* antiperovskite GaMn3C [Pm-3m, #221]: LDA magnetic moment per atom 0.8 μ_B/atom [experimental value: saturation moment per atom 0.6622 μB (powder, in a saturating field, 4.2 K, high-field magnetisation)]
* Ni2Rb2O3F2 [C2/m, #12]: r2SCAN magnetic moment per atom 0.0 μ_B/atom
* GdGaO3 [R-3c]: HSE06 magnetic moment per atom 1.4 μ_B/atom
* VTa3Se8 [P3m1, #156]: HSE06 magnetic moment per atom 0.2 μ_B/atom
* alpha′-FeCo: PBE magnetic moment per atom 2.3 μ_B/atom [experimental value: saturation moment per atom 2.35 μB (CuZn type, 0 K, ordered state)]
* TmZn [Pm-3m]: RPBE magnetic moment per atom 0.8 μ_B/atom
* Sb2RuFeO6 [Pmm2, #25]: PBE (remark: doubtful) magnetic moment per atom 0.3 μ_B/atom
* Sr3Ru2O7 [I4/mmm]: rev-vdW-DF2 magnetic moment per atom 0.3 μ_B/atom
* kesterite-type SnNiCu2S4, (001) in-plane biaxial strain of -2.25%, no out-of-plane cell relaxation: PBEsol magnetic moment per atom 0.0 μ_B/atom
* V2Zr3S2Se8 [P3m1, #156]: optB88-vdW magnetic moment per atom 0.1 μ_B/atom
* CdCl2-type NiCl2: HSE06 magnetic moment per atom 0.7 μ_B/atom
* CoCl2, sheet, +1.5% uniaxial strain along a shortest lattice vector: HSE03 magnetic moment per atom 1.0 μ_B/atom
* In2NiIr5C2 [P4/mbm, #127]: PBE magnetic moment per atom 0.0 μ_B/atom
* Fe4Co3Pd [P4/mmm]: LAK magnetic moment per atom 2.2 μ_B/atom
* VAuO2 [R-3m, #166]: PBE magnetic moment per atom 0.3 μ_B/atom
* Tl2MnGeTe4 [I-42m], +2.4% biaxial strain in the (001) plane: PBEsol magnetic moment per atom 0.0 μ_B/atom